Calculated properties

With PBEsol, we obtain for Cu1 Rh2 Ru1 Ti8 (I4/mmm, tetragonal) a lowest optical phonon at the zone centre (negative if imaginary) of 116.4 cm⁻¹.
Calculations on Bi1 Na1 Te2 (R3m, rhombohedral) with LDA yield a formation energy of -0.49 eV/atom.
Calculations on HfIrCu (Cmcm) (+1.6% biaxial strain in the (010) plane) with r²SCAN yield a density of states within about 0.2 eV of the Fermi level of 0.567 states/eV per atom, an energy relative to the unstrained cell of 6.693 meV/atom and a mean in-plane stress, positive in tension of 4.137 GPa.
Calculations on ordered Sc0.5Al0.5N (R-3m, rhombohedral) (-2.4% uniaxial strain along [11-20]) with optB88-vdW yield a volume of 9.8 Å³/atom.
Calculations on Al1 As3 B1 Ga1 In1 N1 (P1, triclinic) with optB88-vdW (remark: doubtful: it includes the strain energy of another functional's geometry) yield a formation energy of -0.23 eV/atom.
Calculations on Al1 B3 P3 Sb1 (Cm, monoclinic) with r²SCAN yield a calculated smallest direct gap of 0.588 eV.
With MACE-MPA-0 (machine-learned potential), we obtain for Be1 Na1 P1 (P6_3/mmc, hexagonal) a volume of 17.0 Å³/atom.
With r²SCAN+rVV10, we obtain for Hg2Zn3S2Te3 (R3m) (-0.5% biaxial strain in the (10-10) plane) a volume of 26.8 Å³/atom.
With TASK, we obtain for Ag2 Pb1 S2 Se2 Si1 (Fmm2, orthorhombic) a calculated band gap of 1.96 eV.
With HSE06, we obtain for Cr1 Rb1 S2 (R3m, rhombohedral) a largest spin moment on one atom of 3.053 μB.
In the lab, unstrained SrO2 (I4/mmm) shows a highest zone-centre phonon of 865 cm⁻¹ (powder, Raman). With HSE06, we obtain for SrO2 (Cmcm) (on the lattice of CaO2) (remark: without LO-TO splitting) a highest zone-center phonon of 988 cm-1.
With r²SCAN, we obtain for Ga7 N1 P3 Sb3 (R3m, rhombohedral) a formation energy of -0.16 eV/atom.